DFT results

| compound | space group | system | measured | functional | remark | result |
|---|---|---|---|---|---|---|
| KScHf2O6 | Amm2, #38 | - | - | SevenNet-0+D3(BJ) (machine-learned potential) | - | E_f -3.23 eV atom⁻¹ |
| MgCdGa2Al2O8 | Imm2, #44 | +1% uniaxial strain parallel to [100] | - | HSE06@PBE | - | calculated lowest direct band-gap energy E_dir 4.437 eV |
| ZnGePAs | R3m, #160 | - | - | PET-OMat-S (machine-learned potential) | - | V/N 22.3 Å³/atom |
| Ni3O2F4 | Pmn2_1, #31 | - | - | RPBE | not the ground state | total magnetic moment per atom 0.47 μB/atom |
| wurtzite InN | P63mc | -0.75% biaxial strain in the (11-20) plane | unstrained InN (P63mc): volume 15.39 Å³/atom (diffraction) | GFN1-xTB (tight binding) | - | V/N 17.3 Å³/atom |
| FeNiF4 | Cmmm, #65 | - | - | DFT-PBE | - | total magnetic moment per atom 0.38 μB/atom |
| SnGe3S4 | C2/m | -2% biaxial strain in the (001) plane | - | DFT (LDA) | - | strain-induced change in total energy 6.737 meV per atom; mean in-plane stress σ_∥ (positive = tensile) -2.337 GPa |
| BiSb3SeTe5 | Cm, #8 | (100)-plane biaxial strain: -1.5% | - | PBE+D3 | - | strain-induced change in total energy 3.359 meV per atom; mean in-plane stress σ_∥ (positive = tensile) -1.119 GPa |
| δ2-MoN | - | (11-20) biaxial strain, ε_∥ = -2.25%, ε_⊥ = 0 | - | DFT (LDA) | - | mean density of states in a window of roughly ±0.2 eV centred on E_F 0.439 states/eV per atom; mean magnitude of the group velocity on the Fermi surface 7.226 10⁵ m/s |
| Hg4SSeTe2 | P3m1, #156 | - | - | Stillinger-Weber (force field) | without LO-TO splitting | highest phonon wavenumber at q = 0 (without LO–TO splitting) 323 cm^-1 |
| W4GaS8 | F-43m, #216 | (001)-plane biaxial strain: +1.5% | - | DFT-PBE | - | strain-induced change in total energy 3.472 meV per atom; mean in-plane stress σ_∥ (positive = tensile) 2.118 GPa |
| alpha-Ta5Si3 | I4/mcm | started as I4/mcm | formation enthalpy -335 kJ/mol (298 K) | DFT-PBEsol | - | E_f -0.67 eV atom⁻¹ |
| RhCuAl6 | P-6m2, #187 | 2.5 GPa | - | LAK | - | mean density of states in a window of roughly ±0.2 eV centred on E_F 0.317 states/eV per atom |
| Ge5Si6C5 | Cm | at 8 GPa | - | DFT-r2SCAN | - | calculated band-gap energy 0.00 eV |
| Mg3ZnS4 | Pm-3m, #221 | (001)-plane biaxial strain: -1.5% | - | r²SCAN0 | doubtful: the step to a band edge, which was taken from another method's bands, may not hold here | calculated lowest direct band-gap energy E_dir 2.409 eV |
| PbCrO3 | Pm-3m, #221 | - | ordered moment 1.9 μB (perovskite, for Cr, neutron diffraction) | PBEsol+U | not the ground state | C44 93.91 GPa; maximum local spin moment 2.489 Bohr magnetons; Poisson's ratio (Hill) 0.359 |
| NbV4Si3 | I4/mcm, #140 | - | - | PET-OMAD-S (machine-learned potential) | - | E_f -0.57 eV atom⁻¹ |
| Ge3Si5 | R3m | - | - | GFN1-xTB (tight binding) | - | V/N 22.8 Å³/atom |
| ScGaN2 | P4/mmm, #123 | - | - | DFT-HSE06 | - | calculated lowest direct band-gap energy E_dir 1.516 eV |
| LiCuCl2 | Pmn21 | - | - | PET-OMAD-S (machine-learned potential) | - | compression modulus 38 GPa |
| Ba2LaAg5Te6 | C2/m, #12 | - | - | DFT-PBEsol | - | V/N 29.6 Å³/atom |
| B2 MgAg | - | (111)-plane biaxial strain: +1.5% | - | SevenNet-0 (machine-learned potential) | - | wavenumber of the lowest-lying optical phonon at the Brillouin zone centre (negative if imaginary) 160.5 cm^-1 |
| Ru3Co | Imm2, #44 | -3% uniaxial strain parallel to [010] | - | DFT-PBEsol | - | maximum distance from Co to its first-shell neighbors 2.703 Å; mean lateral strain ε_lat 0.857 % |
| InGa2AlP4 | P-4m2, #115 | +4.5% uniaxial deformation along [001], cell otherwise fixed | - | PBE+D3(BJ) | - | calculated band-gap energy 1.18 eV |
| GeSi2O6 | C222, #21 | -1% uniaxial strain parallel to [100] | - | DFT-PBE | - | calculated lowest direct band-gap energy E_dir 4.339 eV |
| TiTaSiGe | Pmmm, #47 | (001)-plane biaxial strain: +2.25% | - | DFT-PBEsol | - | mean density of states in a window of roughly ±0.2 eV centred on E_F 0.493 states/eV per atom; strain-induced change in total energy 9.263 meV per atom; mean in-plane stress σ_∥ (positive = tensile) 4.128 GPa |
| CoBi2FeO6 | C2/m, #12 | - | - | PET-OMat-S (machine-learned potential) | - | wavenumber of the lowest-lying optical phonon at the Brillouin zone centre (negative if imaginary) -194.8 cm^-1 |
| HfTiO4 | P-4m2, #115 | 3 GPa | - | DFT (LDA) | doubtful | m_e* 0.94 m₀ |
| TaW2MoS8 | P3m1 | - | - | DFT-PBE | doubtful | mean density of states in a window of roughly ±0.4 eV centred on E_F 0.172 states/eV per atom |
| ZrTi3O8 | P3m1, #156 | - | - | MACE-MPA-0 (machine-learned potential) | - | E_f -3.17 eV atom⁻¹ |
| In6SbBi5 | Pmm2, #25 | - | - | DFT-PBE | - | unit cell dimension a 4.978 Å; b-axis lattice constant 14.93 Å; cell parameter along the c axis 4.986 Å; theoretical density 8.318 g/cm3; mean NN distance 3.127 Å; minimum first-shell distance around In 3.074 Å |
| Bi2RuFeO6 | R3 | - | - | PET-OMat-S (machine-learned potential) | - | C44 36.69 GPa; Poisson's ratio (Hill) 0.356; polycrystalline longitudinal sound velocity 4.192 km/s; v_t (polycrystal) 1.982 km/s; Debye temperature from elastic wave velocities 280.6 K |